Within DFT-PBE, trinickel silicide [Pm-3m, no. 221] is found to have a volume of 10.8 Å³/atom.
Mo4SSe5Te2 [P3m1, no. 156] ((0001) plane strained biaxially by +1.6%) was studied in PET-OMat-S+D3(BJ) (machine-learned potential), where its volume equals 20.9 Å³/atom.
magnesium zinc oxide (MgZn5O6) [P3m1, no. 156] was studied in DFT-r2SCAN, where its volume equals 11.9 Å³/atom.
indium gallium selenide (InGaSe2) [I222, no. 23] was studied in MACE-MPA-0 (machine-learned potential), where its volume equals 26.7 Å³/atom.
intermetallic SrAl4 [I4/mmm, no. 139] ((110) plane strained biaxially by -1.5%) was studied in PW91, where its volume equals 22.1 Å³/atom.
Within DFT-PBE, B2 ruthenium monosilicide (P = 3 GPa) is found to have a volume of 12.6 Å³/atom.
Within DFT-PBE, In4Al3P3As4 [R3m] (-0.5% biaxial strain in the (0001) plane) is found to have a volume of 25.6 Å³/atom.
DyLaRu6C4 [P6/mmm] was studied in DFT-PBE, where its volume equals 12.8 Å³/atom.
magnesium zinc oxide (Mg3ZnO4) [Pmm2, no. 25] was studied in vdW-DF-cx, where its volume equals 11.5 Å³/atom.
platinum iridium silicide (Pt3IrSi4) [Pm, no. 6] was studied in PET-OMat-S (machine-learned potential), where its volume equals 15.1 Å³/atom.
SnWS2Se2 [P2/m, no. 10] (P = 1 GPa) was studied in rev-vdW-DF2, where its volume equals 21.9 Å³/atom.
Within DFT (LDA), zinc tantalum oxide (Zn4Ta2O9) [P-3c1, no. 165] ((10-10) plane strained biaxially by +1%) is found to have a volume of 10.7 Å³/atom.
Within CHGNet 0.3.0 (machine-learned potential), L12 MgAg3 is found to have a volume of 18.1 Å³/atom. In experiments on it, the volume is 17.34 Å³/atom (diffraction).
Within Stillinger-Weber (force field), cadmium zinc sulfide (CdZn5S6) [Cm, no. 8] ((100) plane strained biaxially by +0.8%) is found to have a volume of 20.8 Å³/atom.
GeZnSSe [P-6m2] was studied in rev-vdW-DF2, where its volume equals 26.9 Å³/atom.
Within DFT-PBE, Co2CS [Pmn21] (-0.5% biaxial strain in the (010) plane) is found to have a volume of 11.1 Å³/atom.
TiWO4 [I-4m2] was studied in PET-MAD-S 1.6 (machine-learned potential), where its volume equals 11.1 Å³/atom.
lithium gallium oxide [Pna21, no. 33] was studied in MACE-MPA-0 (machine-learned potential), where its volume equals 11.3 Å³/atom. As measured, it has a volume of 10.75 Å³/atom (diffraction).
Within PBE+U, HgFeGe2O6 [C222, no. 21] is found to have a volume of 17.4 Å³/atom.
Within DFT-r2SCAN, TaWC2 [P4/mmm] (+1.2% biaxial strain in the (001) plane) is found to have a volume of 11.0 Å³/atom.
Within DFT-PBEsol, thallium sodium iodide (TlNaI2) [P4/mmm, no. 123] is found to have a volume of 33.6 Å³/atom.
TaWSSe3 [P3m1, no. 156] (uniaxially strained by -1% along [11-20]) was studied in PBE+D3(BJ), where its volume equals 19.8 Å³/atom.
body-centered cubic lanthanum metal was studied in SCAN, where its volume equals 38.1 Å³/atom. When La (Fm-3m) is measured, the volume is 37.13 Å³/atom (diffraction).
intermetallic RuMo [P4/mmm, no. 123] was studied in SevenNet-l3i5 (machine-learned potential), where its volume equals 14.9 Å³/atom.
Within DFT-PBE, BiFe2SbO6 [Cm] is found to have a volume of 14.4 Å³/atom.
Within DFT-PBE, orthorhombic TiNiSi [Pnma, no. 62] (P = 6 GPa) is found to have a volume of 12.8 Å³/atom. As measured, TiNiSi (Pnma) at ambient pressure has a volume of 13.19 Å³/atom (diffraction).
Zr2N2ClBr [Pmm2, no. 25] was studied in PET-OMat-S+D3(BJ) (machine-learned potential), where its volume equals 20.4 Å³/atom.
Within DFT-PBEsol, yttrium indate [R3c, no. 161] is found to have a volume of 13.5 Å³/atom. As measured, YInO3 (P63cm) has a volume of 13.86 Å³/atom (diffraction).
Within DFT-PBEsol, hafnium tin oxide (HfSnO4) [P21/m, no. 11] ((010) plane strained biaxially by +0.5%) is found to have a volume of 11.6 Å³/atom.
yttrium scandium gallium nitride (YSc2Ga2N5) [Imm2, no. 44] (uniaxially strained by -1.6% along [001]) was studied in r2SCAN+D3(BJ), where its volume equals 11.2 Å³/atom.
Within MEAM (force field), intermetallic MnCoNi2 [Pmm2, no. 25] ((001) plane strained biaxially by -1.5%) is found to have a volume of 11.1 Å³/atom.
Within PBE+U, lithium lead nickel fluoride (LiPbNiF6) [P-31c, no. 163] is found to have a volume of 13.1 Å³/atom.